According to r2SCAN+rVV10, 4H-CdI2 (P63mc) has a cell volume per atom of 36 Å³/atom. In experiments on CdI2 (P3m1), the volume is 35.47 Å³/atom (diffraction).